Simulation summary

BeAg2SiTe4 in #121 / MACE-MPA-0 (machine-learned potential) / volume 29 Å³/atom
C20H10F8O4 in #2 / rVV10 / volume 10 Å³/atom [experiment: volume 11.25 Å³/atom (203 K, diffraction)]
ZrVPd2Si4 in #47 / DFT (r2SCAN) / volume 14 Å³/atom
Mo2GaC in #160 / DFT (PBEsol) / volume 13 Å³/atom
Pb2SnZnTe4 in #123, at 4 GPa / DFT (PBEsol) / volume 28 Å³/atom
Y2Ir2Co in #71 / WC / volume 19 Å³/atom
rorisite (CaFCl), -2.4% biaxial strain in the (001) plane / hybrid DFT (HSE06) / volume 18 Å³/atom [experiment: unstrained CaFCl (P4/nmm): volume 17.23 Å³/atom (diffraction)]
Mn5PtNi2 in I4/mmm / PET-OMat-S (machine-learned potential) / volume 12 Å³/atom
Ti2Te3 in #148 / PET-OMat-S (machine-learned potential) / volume 26 Å³/atom
C13H10N4O5 in #5, +3% biaxial strain in the (010) plane / r2SCAN+D3(BJ) / volume 10 Å³/atom [experiment: unstrained C13H10N4O5 (C2): volume 9.89 Å³/atom (120 K, diffraction)]
TiRhCo2 in #123 / mBEEF (remark: doubtful: a missing or small moment may come from starting with too little spin, or none) / volume 12 Å³/atom
TiCu2 in #63, +1.5% uniaxial strain along [001] / EAM (force field) (remark: doubtful: it relaxed to a cell whose proportions differ from the given one's by over 8%) / volume 14 Å³/atom
YVO4 (yttrium orthovanadate) in #141 / DFT (PBEsol) / volume 13 Å³/atom [experiment: volume 13.28 Å³/atom (diffraction)]
La2Fe2CoPtB4 in C222, +0.75% uniaxial strain along [001] / DFT (PBEsol) / volume 14 Å³/atom
Ta5WCr4 in P4/mmm / r2SCAN+rVV10 / volume 15 Å³/atom
cubic strontium stannate, +1.5% biaxial strain in the (111) plane / hybrid DFT (HSE06) / volume 14 Å³/atom [experiment: unstrained SrSnO3 (Pnma): volume 13.13 Å³/atom (diffraction)]
1T-palladium disulfide in #164 / vdW-DF-cx / volume 17 Å³/atom [experiment: PdS2 (Pbca): volume 18.99 Å³/atom (diffraction)]
PtCu6In in #187, at 2.5 GPa / BEEF-vdW / volume 14 Å³/atom
ordered Mg0.5Zn0.5Se in #122 / MACE-MPA-0 (machine-learned potential) / volume 25 Å³/atom
NiAs-type titanium monotelluride, at 4.5 GPa / optB86b-vdW / volume 20 Å³/atom [experiment: TiTe (P63/mmc) at ambient pressure: volume 20.34 Å³/atom (diffraction)]
Ge3SeTe2 in #59 / CHGNet 0.3.0 (machine-learned potential) / volume 26 Å³/atom
Ba2In7Sn in #115, at 0.5 GPa / DFT (r2SCAN) / volume 30 Å³/atom
CaMgSb in I4/mmm / BEEF-vdW / volume 27 Å³/atom
W3Pt in #223 / SevenNet-0 (machine-learned potential) / volume 16 Å³/atom